{"compound": "orthorhombic CaMgF₄", "space_group": "Cmc2₁", "system": "at 16 GPa", "method": "RPBE", "calculated smallest direct gap [eV]": 7.745}
{"compound": "tetragonal HfSnO₄", "space_group": "P4/mmm", "system": "at 4 GPa", "method": "GW (G0W0 from LDA)", "calculated smallest direct gap [eV]": 2.375}
{"compound": "wolframite-type ScTaO₄", "system": "-1.5% equibiaxial strain in (001)", "method": "HSE06", "calculated smallest direct gap [eV]": 5.850}
{"compound": "trigonal MgCdZnO₃", "space_group": "P3m1", "system": "-2% equibiaxial strain in (0001)", "method": "PBE", "calculated smallest direct gap [eV]": 1.183}
{"compound": "orthorhombic InAl₂PAs₂", "space_group": "Imm2", "method": "PBE", "calculated smallest direct gap [eV]": 1.276}
{"compound": "rutile-type ZrO2", "space_group": "P42/mnm", "system": "-0.5% biaxial strain in the (001) plane", "method": "HSE06@PBE", "calculated smallest direct gap [eV]": 5.630, "lab value": "unstrained ZrO2 (monoclinic, P21/c): smallest direct gap 5.3 eV (electron energy loss spectroscopy)"}
{"compound": "tetragonal NbNO", "space_group": "I4₁md", "system": "at 4 GPa", "method": "PBE0@PBE", "calculated smallest direct gap [eV]": 3.450, "lab value": "NbNO (P21/c): band gap 2.1 eV (film)"}
{"compound": "rhombohedral TlSbO₃", "space_group": "R3̄", "method": "PBE0@PBE", "calculated smallest direct gap [eV]": 4.121}
{"compound": "rhombohedral LiInCl₄", "space_group": "R3̄m", "system": "at 6 GPa", "method": "HSE06@PBE", "calculated smallest direct gap [eV]": 4.062}
{"compound": "rhombohedral Li₂Zn₂PAs", "space_group": "R3m", "system": "+3.6% equibiaxial strain in (0001)", "method": "HSE06@PBE", "calculated smallest direct gap [eV]": 1.273}
{"compound": "CdI2-type HfSe₂", "method": "HSE06", "calculated smallest direct gap [eV]": 2.155, "lab value": "smallest direct gap 2.02 eV (1T, reflectivity)"}
{"compound": "orthorhombic In₃AlAs₄", "space_group": "Pmm2", "method": "HSE06+D3(BJ)", "calculated smallest direct gap [eV]": 0.683}